DFT results

Calculations on TaSnSe2 (P-6m2) with DFT-HSE06 yield a lowest optical phonon at the zone centre (negative if imaginary) of 32.07 cm⁻¹.
Calculations on D022-GaMn3 (I4/mmm) (-1% uniaxial strain along [001]) with DFT-r2SCAN yield a density of states within about 0.2 eV of the Fermi level of 0.523 states/eV per atom, a mean Fermi velocity of 3.284 10⁵ m/s, a spin polarisation near the Fermi level of -68.20 %, a largest spin moment on one atom of 3.759 μB, an energy relative to the unstrained cell of 0.519 meV/atom and a uniaxial stress, positive in tension of -1.178 GPa. In the lab, unstrained GaMn3 (I4/mmm) shows an ordered moment of 3 μB (powder, for Mn, neutron diffraction).
With mBEEF, we obtain for W4La2SiGe3C2 (I4mm) a formation energy of -0.3 eV per atom.
With DFT-r2SCAN, we obtain for KNaAsH (P3m1) a formation energy of -0.4 eV per atom.